DFT results

With HSE06@PBE, we obtain for SnGe2SiO8 (P2/m, No. 10) (biaxially strained by -0.5% in the (001) plane) a theoretical band gap of 3.7 eV.

Calculations on Hf2ZrSe6 (P-31m, No. 162) (6 GPa) with HSE (remark: doubtful: so small a gap may close between the k-points) yield a theoretical band gap of 0.0 eV.

With LAK, we obtain for MgHg5S3Se3 (Pm, No. 6) a theoretical band gap of 0.2 eV.

Calculations on a two-dimensional crystal of MgCu2O3 with PBE+D3(BJ) yield a theoretical band gap of 0.0 eV.

With GGA-PBE, we obtain for AlInGa4N6 (Cm, No. 8) a theoretical band gap of 1.5 eV.

With HSE06@PBE, we obtain for ZnGeO2 (Cmc2_1, No. 36) (remark: doubtful: the step to a band edge, which was taken from another method's bands, may not hold here) a theoretical band gap of 2.5 eV.

Calculations on ScYLu2O6 (R32, No. 155) with PW91 yield a theoretical band gap of 3.0 eV.

Calculations on SnGeO4 (P-42_1m, No. 113) with PBE0@PBE yield a theoretical band gap of 3.6 eV.

Calculations on Ga6Al2NP7 (Pm, No. 6) (biaxially strained by +0.8% in the (100) plane) with rSCAN yield a theoretical band gap of 1.1 eV.

With HSE, we obtain for BaAl2HfO6 (P4/mmm, No. 123) a theoretical band gap of 3.4 eV.

With HSE06@PBE, we obtain for Si2CO6 (C2, No. 5) (+2% uniaxial strain parallel to [010]) a theoretical band gap of 8.0 eV.

With HSE06@PBE, we obtain for Cs2AgYCl6 (Fm-3m, No. 225) (biaxially strained by +1% in the (001) plane) a theoretical band gap of 5.4 eV.

With PBEsol+D3(BJ), we obtain for α-Ga2O3 (R-3c) (+2.4% uniaxial strain along [0001]) a theoretical band gap of 2.2 eV. In the lab, unstrained Ga2O3 (α, corundum, R-3c) shows a band gap of 5.1 eV.

With GW (G0W0@PBE), we obtain for ScLuO3 (P3m1, No. 156) (biaxially strained by +1.6% in the (0001) plane) (remark: doubtful) a theoretical band gap of 4.4 eV.

With PW91, we obtain for B2 CdAu (Pm-3m) a theoretical band gap of 0.0 eV.

Calculations on beta-silver aluminum oxide (biaxially strained by -1.2% in the (010) plane) with LAK yield a theoretical band gap of 1.5 eV. Experimentally, unstrained AgAlO2 (Pna21) has a band gap of 2.95 eV (powder).

With DFT-LDA, we obtain for KSn2Br5 (I4/mcm, No. 140) (constrained to the KSn2I5 lattice) a theoretical band gap of 2.4 eV.

With DFT-LDA, we obtain for tungsten diphosphide (WP2) (P6_3/mmc, No. 194) a theoretical band gap of 0.0 eV. As measured, WP2 (Cmc21) has a band gap of 0 eV (a metal, no gap).

Calculations on Sn2CSe6 (C222, No. 21) with PBEsol+D3(BJ) yield a theoretical band gap of 0.0 eV.

Calculations on CdZn2S3 (Imm2, No. 44) (biaxially strained by +1% in the (100) plane) with HSE06@PBE yield a theoretical band gap of 2.5 eV.

Calculations on Mn2Co4SnSb (R-3m, No. 166) with LDA (VWN) yield a theoretical band gap of 0.0 eV.

With DFT-LDA, we obtain for Na2PtO2 (Immm, No. 71) (biaxially strained by +1.2% in the (001) plane) a theoretical band gap of 1.2 eV.

Calculations on SnGe (Pmma, No. 51) (under +1.5% shear between [100] and [010]) with PBE+D3(BJ) yield a theoretical band gap of 0.0 eV.

With GGA-PBEsol, we obtain for HfZr2NbO8 (P-4m2, No. 115) (+1% uniaxial strain parallel to [100]) a theoretical band gap of 0.0 eV.

Calculations on Sr2PtSeO6 (C2/m, No. 12) with GW (G0W0@PBE) yield a theoretical band gap of 3.9 eV.

Calculations on Sc2InGa2N5 (R3m, No. 160) with LAK yield a theoretical band gap of 2.3 eV.

Calculations on Ta2NbW2C5 (C2/m, No. 12) (-0.75% uniaxial strain parallel to [001]) with r²SCAN yield a theoretical band gap of 0.0 eV.

With HSE06@PBE, we obtain for aluminium nitride (AlN) (-4.5% uniaxial strain parallel to [11-20]) a theoretical band gap of 5.5 eV. Experimentally, unstrained AlN (wurtzite, P63mc) has a band gap of 6.02 eV (298 K).

With HSE06@PBE, we obtain for MgZn3O4 (Cc, No. 9) (under biaxial strain of -3% in the (001) plane, other dimensions fixed) a theoretical band gap of 3.3 eV. Experimentally, Mg0.25Zn0.75O (alloy, wurtzite, P63mc) has a band gap of 3.8 eV (film, 300 K, optical absorption).

Calculations on In4Se3S (P3m1, No. 156) (uniaxially strained by +1% along [1-100], zero transverse strain) with HSE06@PBE yield a theoretical band gap of 0.9 eV.

Calculations on Si2GeSn (P-4m2, No. 115) (-3% uniaxial strain parallel to [001]) with GGA-PBEsol (remark: doubtful: the gap is so narrow that the bands may be crossed or inverted) yield a theoretical band gap of 0.0 eV.

With GW (G0W0@PBE), we obtain for GaAl2P3 (P3m1) (on the lattice of GaAl2As3) a theoretical band gap of 2.2 eV.